DFT results

hexagonal thorium monosilicide (space group #194), uniaxial strain ∥ [0001]: +1.5% / PET-OMat-S (machine-learned potential) / softest optical mode frequency at q = 0 (negative if unstable) 65.81 cm-1
molybdenum trisulfide, 2D form / PBEsol (remark: doubtful) / conduction band minimum below the vacuum level 5.60 eV
rhombohedral YSc2In2N5 (space group #160), (0001)-plane biaxial strain: +2.4% / LDA / unit-cell parameter a 3.335 angstrom / c 38.85 angstrom / ρ_calc 6.369 g/cm³ / average distance from each atom to its closest neighbor 2.302 angstrom / smallest first-neighbour distance of indium 2.321 angstrom / maximum first-shell bond length around indium 2.347 angstrom
TiCl4 (space group P2/c) / PET-OMat-S+D3(BJ) (machine-learned potential) / volume per atom 24.9 Å³ per atom; vs experiment: TiCl4 (P21/c): volume 29.62 Å³/atom (150 K, diffraction)
monoclinic GeVN2F2 (space group #6) / r2SCAN / total magnetic moment per atom 0.17 μB per atom
Al5In3P2As2Sb4 (space group Cm), +0.8% biaxial strain in the (010) plane / PET-OMAD-S (machine-learned potential) / energy difference ΔE with respect to the unstrained lattice 1.087 meV per atom / ⟨σ∥⟩ (tension positive) 0.831 GPa
tetragonal HfMoC2 (space group #123) / PBEsol / volume per atom 11.1 Å³ per atom
MoSSe, 2D form / revPBE (remark: doubtful) / conduction band minimum below the vacuum level 4.46 eV
trigonal ordered Si1.5Sn0.5C (space group #156), (0001)-plane biaxial strain: -2.4% / r2SCAN / volume per atom 15.2 Å³ per atom
trigonal Ge2Sc2S5 (space group #164) / r2SCAN+rVV10 / hole eff. mass (directional harmonic avg.) 0.373 m₀
rhombohedral ZnAuScO4 (space group #160) / MACE-MPA-0 (machine-learned potential) (remark: without LO-TO splitting) / highest Γ-point phonon frequency 524 cm-1
trigonal WNbAlC (space group #164) / LDA / DOS within ~0.2 eV of EF 0.392 states/eV per atom
orthorhombic palladium silicide (space group #62) / PBE / DOS within ~0.4 eV of EF 0.197 states/eV per atom
monoclinic ordered KCl0.5Br0.5 (space group #12), +4.5% shear, axes [100] and [010] / HSE06 / computed band gap Eg 5.83 eV
cubic AuAgSc2 (space group #225) / PBEsol / volume per atom 19.0 Å³ per atom
MnCoPd3Ni3 (space group P-4m2), -3% biaxial strain in the (001) plane, other dimensions held / r2SCAN / DOS within ~0.2 eV of EF 0.657 states/eV per atom / spin polarization around the Fermi energy -59.05 % / highest spin moment of any atom 3.939 μB / energy difference ΔE with respect to the unstrained lattice 33.63 meV per atom / ⟨σ∥⟩ (tension positive) -15.02 GPa